First-principles data

With DFT-r2SCAN, we obtain for Mg₃Zn₃HfO₈ (space group C2/m) (remark: doubtful) a mh* (harmonic average over directions) of 0.866 m₀. With MACE-MPA-0 (machine-learned potential), we obtain for HfTi₄Mn (space group C2/m) (-2.4% biaxial strain in the (001) plane) an E_strained − E_unstrained of 13.21 meV atom⁻¹ and a mean biaxial stress (tension positive) of -5.196 GPa. Calculations on YNbO₄ (space group Cmcm) with DFT-HSE06 yield a theoretical minimum direct energy gap of 5.851 eV. Measurements on YNbO4 (monoclinic fergusonite, C2/c) find a band gap of 4.55 eV (powder, UV-vis diffuse reflectance). Calculations on HfTaAsP (space group P63mc) with DFT-r2SCAN yield a density of states within about 0.2 eV of the Fermi energy of 0.378 states/eV per atom.